First-principles data

Calculations on hexagonal cadmium telluride(11-20) surface (4.6 Å slab) with PBEsol yield an average nearest-neighbor distance ⟨d_NN⟩ of 2.735 Å, a distance between the top and bottom atomic planes of the slab of 2.784 Å and a shortest interatomic distance d_min of 2.735 Å.
With PBEsol, we obtain for a neutral vacant nitrogen site (Va_N) (site 1 of 8) in SiGe5N8 (space group Pm) (28 atoms per supercell) (remark: doubtful: the moment doesn't fit the electron count, so bands are partly filled on this k-mesh) a total spin magnetic moment of the cell of 0.705 μ_B and a largest local spin magnetic moment μ_spin of 0.126 μ_B.
Calculations on the (110) surface of fluorite-type CoSi2 (space group Fm-3m) (7.6 Å film) with PET-OMat-S (machine-learned potential) yield a surface energy of 1.62 J/m^2.
With r2SCAN, we obtain for rhombohedral nickel(II) sulfide(11-20) surface (9.4 Å slab) a surface energy of 0.68 J/m^2.
With r2SCAN+D4, we obtain for neutral antimony on the phosphorus site (Sb_P) in Mg4Na4Sb3P (space group Cm) (48-atom simulation cell, with respect to the elemental phases) (remark: doubtful: it includes the strain energy of another functional's geometry) a defect formation enthalpy ΔH_f of -0.02 eV.
Calculations on NiPt2(0001) surface (space group P-3m1) (19.4 Å slab) with PBE yield a net magnetization of 0.50 μ_B/atom.
With PBE+D3, we obtain for a sheet of Ga2TeSe (space group P3m1) (2 layers) (remark: doubtful) an E_vac − E_CBM of 4.51 eV.
With PBE, we obtain for Si3GeN4O2 (space group P1) a volume per atom of 12.7 A^3/atom.
Calculations on Sc3In2AlN6 (space group C2/m) with PBE yield a low-frequency dielectric constant of 61.8.
With PET-MAD-S 1.6 (machine-learned potential), we obtain for AlB2-type MgB2 (space group P6/mmm) a volume per atom of 9.4 A^3/atom. As measured, MgB2 (P6/mmm) has a volume of 9.68 Å³/atom (diffraction).
Calculations on tin dioxide(100) surface (space group I4/m) (5.4 Å slab) with PBE+D3 yield an IP of 7.24 eV. In the lab, SnO2 (P42/mnm) shows an ionisation energy of 7.9 eV (valence band maximum relative to vacuum).
With PBEsol, we obtain for a (0001)-oriented film of InTi3 (thickness of about 7 Å, with substitution of the outermost In by Ga) a computed VBM–CBM gap of 0.00 eV.
With GFN1-xTB (tight binding), we obtain for a gallium-for-silicon substitution (Ga_Si) (site 3 of 3) in Si5CGe4 (space group I-4m2) (20% Ga substitution) an average DOS within approximately ±0.4 eV of the Fermi level of 0.214 states/eV per atom.
With PBEsol, we obtain for a neutral N vacancy in wurtzite GaN (space group P63mc) (under +2% of biaxial strain in the (0001) plane, 36-atom cell) a computed max. energy gap near E_F of 2.009 eV and a computed energy gap between occupied and unoccupied states of 0.000 eV. As measured, undoped GaN (2H, P63mc) has a band gap of 3.39 eV (300 K).
Calculations on neutral germanium on the silicon site (Ge_Si) in SiGe (space group Cmc21) ((10-10) biaxial strain ε = +2.4%, 32-atom cell, Ge-rich limit) with PBEsol yield a defect formation enthalpy ΔH_f of 0.02 eV.
With LDA, we obtain for the (100) surface of stishovite (silica) (space group P42/mnm) (10.5 Å slab) (remark: doubtful: it includes the strain energy of another functional's geometry) a surface energy of 1.63 J/m^2. Measurements on SiO2 (amorphous) find a mean surface energy of 0.26 J/m² (296 K, total surface energy (enthalpy), heat of solution).
Calculations on SnSi4C2Ge3 (space group Cm) with PET-OMAD-S (machine-learned potential) yield a θ_D from the mean sound velocity of 468.6 K.
Calculations on ZnMgO2(110) surface (space group P4/mmm) (10.7 Å slab) with PBE yield a computed VBM–CBM gap of 1.19 eV. Measurements on Mg0.5Zn0.5O (alloy) find a band gap of 4.5 eV (film).
Calculations on Ag6Cr2O8BrCl (space group P4mm) with PBEsol+U (remark: doubtful: the cell and its end members may not have kept one structure) yield an E_mix (ref. Ag3CrO4Cl and Ag3CrO4Br, both P4/nmm) of 0.590 meV atom⁻¹.
Calculations on Ti2NbMoSi8 (space group C222) with LDA yield an average DOS within approximately ±0.4 eV of the Fermi level of 0.351 states/eV per atom.
Calculations on a neutral vacant sulfur site (Va_S) (site 2 of 3) in SnTiS3Se (space group P3m1) ((0001) biaxial strain ε = +1.6%, 24-atom cell, relative to the pure elements) with PET-OMat-S+D3(BJ) (machine-learned potential) yield a defect formation enthalpy ΔH_f of 2.76 eV.
With PBEsol, we obtain for LiNaN2O6 (space group R-3) an average electronic part of the relative permittivity of 2.491, an isotropically averaged refractive index n(λ → ∞) of 1.578 and an optical birefringence (extraordinary minus ordinary) of -0.260.
With PBEsol, we obtain for calcium bromide chloride (space group P2/m) a volume per atom of 30.1 A^3/atom.
With PBEsol, we obtain for Zn3Be3S4Se2(010) surface (space group Cm) (16.8 Å slab) an IP of 6.12 eV.
With rev-vdW-DF2, we obtain for the (11-20) surface of PdNiSi4 (space group R-3m) (3.9 Å film) a computed VBM–CBM gap of 0.00 eV.
With MACE-MPA-0 (machine-learned potential), we obtain for the (111) surface of cuprite (cuprous oxide) (12.2 Å slab) a surface energy of 0.78 J/m^2.
Calculations on Cd3MgO4 (space group Pm-3m) with CHGNet 0.3.0 (machine-learned potential) yield a Hill-averaged shear modulus G_H of 43.50 GPa, an isotropic Young's modulus in the Voigt–Reuss–Hill (VRH) scheme of 117.6 GPa, a polycrystalline Poisson's ratio ν (Hill average) of 0.352, a longitudinal sound velocity v_l (polycrystalline) of 5.268 km s⁻¹, a transverse sound velocity v_t of the polycrystalline aggregate of 2.518 km s⁻¹ and a θ_D from the mean sound velocity of 359.7 K.
With PBE, we obtain for an indium-for-tin substitution (In_Sn) in SnMg2GeO6 (space group R3) (1 out of 4) an a of 5.188 Å, a cell parameter along the c axis of 13.95 Å, a mean dopant–neighbour distance over the 6 closest atoms of 2.198 Å and a per-atom volume change ΔV/V_0 of 0.530 %.
Calculations on Al3TiO6 (space group R3) with r2SCAN yield a largest local spin magnetic moment μ_spin of 0.908 μ_B.
Calculations on ReMo3S5Te3 (space group Cm) with PBE+D3(BJ) (remark: doubtful) yield an average DOS within approximately ±0.4 eV of the Fermi level of 0.320 states/eV per atom.
Calculations on the (0001) surface of beta-Si3N4 (space group P63/m) (5.8 Å film) with RPBE yield a computed min. direct gap of 2.295 eV. Measurements on bulk Si3N4 (γ, spinel, Fd-3m) find a band gap of 5.05 eV (direct).
Calculations on Mn3Ge (space group Pm-3m) with PBEsol yield an E_form of -0.07 eV/atom.